r²SCAN+rVV10 gives InGa3(BO3)4 (#148) a V/N of 9.0 Å3/atom.
r²SCAN predicts that TaNb2SnC2 (#194) has a V/N of 14.1 Å3/atom.
r²SCAN predicts that Ti3S (Cmcm) has a V/N of 15.0 Å3/atom.
r²SCAN+rVV10 predicts that NiMn3O8·4H2O (#2) has a V/N of 9.5 Å3/atom.
As measured, SrNb2O6 (P21/c) has a volume of 13.18 Å³/atom (diffraction). HSEsol predicts that SrNb2O6 (Pbcn) has a V/N of 13.0 Å3/atom.
r²SCAN gives PtCdZn2 (#139) a V/N of 15.5 Å3/atom.
r²SCAN+U gives Ac3FeAl2O9 (#12) a V/N of 11.9 Å3/atom.
HSE06+D3 predicts that CrIn2SnAs4 (#121) has a V/N of 26.2 Å3/atom.
r²SCAN gives CsSrHf6N9 (#5) a V/N of 15.0 Å3/atom.
r²SCAN+rVV10 gives Cs3Sc8Zr4O8N8 (#143) a V/N of 14.1 Å3/atom.
r²SCAN+D4 predicts that Ra2PO2N2H (#19) has a V/N of 15.3 Å3/atom.
r²SCAN predicts that AgPd7O12 (#10) has a V/N of 11.4 Å3/atom.
r²SCAN+rVV10 gives LiLu2AgO4 (P2/m) a V/N of 13.8 Å3/atom.
HSE06 predicts that KAlTe2 (#140) has a V/N of 32.9 Å3/atom.
r²SCAN predicts that TaMoGaB3 (#63) has a V/N of 10.4 Å3/atom.
r²SCAN+rVV10 predicts that Y2O2Te (#139) has a V/N of 19.0 Å3/atom.
r²SCAN gives TiPtAl (Pnma) a V/N of 16.0 Å3/atom.
r²SCAN+rVV10 gives Rb2Pd2S3 (Fmmm) a V/N of 25.3 Å3/atom.
optB86b-vdW gives SnGeTe2 (#31) a V/N of 29.8 Å3/atom.
r²SCAN+rVV10 predicts that MgCdGe2As4 (#82) has a V/N of 24.6 Å3/atom.
r²SCAN predicts that Lu2YSiC (#63) has a V/N of 20.6 Å3/atom.
r²SCAN gives Ba2RhH6 (#139) a V/N of 13.3 Å3/atom.
r²SCAN gives KPd2 (P63/mmc) a V/N of 20.0 Å3/atom.
r²SCAN predicts that Gd8Si4O19 (#1) has a V/N of 13.3 Å3/atom.
Experimentally, Al2O3 (R-3c) has a volume of 8.48 Å³/atom (diffraction). r²SCAN+rVV10 gives Al2O3 (#166) a V/N of 10.1 Å3/atom.
r²SCAN predicts that Cs2RbSc9Hf6N18 (#162) has a V/N of 13.2 Å3/atom.
r²SCAN predicts that Sc5Zr2Ta3Os10 (#12) has a V/N of 16.4 Å3/atom.
r²SCANh predicts that Sr4Bi2Te (#122) has a V/N of 36.9 Å3/atom.
r²SCAN gives Hf2TiOs2Pt2 (I4/mmm) a V/N of 16.5 Å3/atom.
HSE06 gives NaYMnWO6 (Pc) a V/N of 11.8 Å3/atom.
r²SCAN+rVV10 gives Ba2Sb (#139) a V/N of 42.6 Å3/atom.
r²SCAN+rVV10 predicts that In4Sb3Te (P3m1) has a V/N of 34.7 Å3/atom.